* CoZnTe₂ (space group No. 164): SevenNet-l3i5 (machine-learned potential) average volume per atom 20.1 Å³/atom
* CdZnSSe (space group P3m1): DFT (PBEsol) average volume per atom 23.6 Å³/atom
* ZrSiO4 (space group Pmc21): DFT (PBEsol) average volume per atom 17.1 Å³/atom [experiment: ZrSiO4 (I41/amd): volume = 10.88 Å³/atom (diffraction)]
* HfO₂ (space group No. 137): DFT (PBEsol) average volume per atom 10.8 Å³/atom [experiment: HfO2 (P21/c): volume = 11.53 Å³/atom (diffraction)]
* Pb2TeS (space group P4/mmm): r2SCAN meta-GGA average volume per atom 31.1 Å³/atom
* ordered CsPbCl₁.₅Br₁.₅ (space group No. 38): DFT (PBE) average volume per atom 39.1 Å³/atom
* CaZn2Sb2 (space group P-3m1): DFT (PBE) average volume per atom 26.2 Å³/atom [experiment: volume = 25.50 Å³/atom (diffraction)]
* ordered PbS₀.₈Te₀.₁Se₀.₁ (space group No. 2): DFT (PBE) average volume per atom 28.2 Å³/atom
* Sr (space group Im-3m): PBE+D3 average volume per atom 52.9 Å³/atom [experiment: Sr (Fm-3m): volume = 56.32 Å³/atom (diffraction)]
* ordered SnS₁.₂₅Se₀.₇₅ (space group No. 6): PBE+D3(BJ) average volume per atom 23.6 Å³/atom
* ordered Zn₀.₅Hg₀.₅S₀.₅Se₀.₅ (space group No. 160): MACE-MPA-0+D3(BJ) (machine-learned potential) average volume per atom 24.3 Å³/atom
* GaAlO3 (space group R3): r2SCAN meta-GGA average volume per atom 9.5 Å³/atom
* LaYO3 (space group C2/m): DFT-LDA average volume per atom 14.1 Å³/atom
* half-Heusler LaPtBi (space group F-43m): DFT (PBEsol) average volume per atom 27.0 Å³/atom
* HfZrTi2O8 (space group C222): PBEsol+U average volume per atom 12.8 Å³/atom
* ordered Si₁.₅Sn₀.₅C (space group No. 8): r2SCAN meta-GGA average volume per atom 16.0 Å³/atom
* HfZrN₂O (space group No. 8): MACE-MPA-0+D3(BJ) (machine-learned potential) average volume per atom 12.0 Å³/atom
* MgZnO2 (space group R-3m): DFT (PBEsol) average volume per atom 9.5 Å³/atom
* CoNiSi₄ (space group No. 129): DFT (PBEsol) average volume per atom 12.7 Å³/atom
* AlBN₂ (space group No. 156): MACE-MPA-0 (machine-learned potential) average volume per atom 8.3 Å³/atom
* Fe₂RhCo (space group No. 63): DFT (PBE) average volume per atom 12.6 Å³/atom
* Mg₂CdZn₃O₆ (space group No. 6): MACE-MPA-0 (machine-learned potential) average volume per atom 10.6 Å³/atom
* RuIr₆ (space group No. 12): DFT (PBEsol) average volume per atom 14.0 Å³/atom
* ordered In₀.₅Al₀.₅Sb₀.₅As₀.₅ (space group No. 156): PET-OMat-S+D3(BJ) (machine-learned potential) average volume per atom 28.8 Å³/atom
* ordered Sn₀.₂₅Ge₀.₅Si₀.₂₅O₂ (space group No. 2): WC average volume per atom 9.9 Å³/atom
* CuGaI₄ (space group No. 12): PBE+D3(BJ) average volume per atom 30.5 Å³/atom [experiment: CuGaI4 (I-4): volume = 35.91 Å³/atom (diffraction)]
* Y₅Ru₂ (space group No. 15): PET-OMat-S (machine-learned potential) average volume per atom 26.1 Å³/atom
* Li4TaBiV2O12 (space group R3): MACE-MPA-0 (machine-learned potential) average volume per atom 10.6 Å³/atom
* SiO₂ (space group No. 4): Vashishta (force field) average volume per atom 14.4 Å³/atom [experiment: SiO2 (P3121): volume = 12.56 Å³/atom (diffraction)]
* Li₂PbGeS₄ (space group No. 121): PET-OMat-S (machine-learned potential) average volume per atom 21.4 Å³/atom
* CoNi₂ (space group No. 164): DFT (PBEsol) average volume per atom 10.4 Å³/atom
* ilmenite-type NaNbO₃ (space group No. 148): DFT (PBEsol) average volume per atom 12.8 Å³/atom [experiment: volume = 12.83 Å³/atom (diffraction)]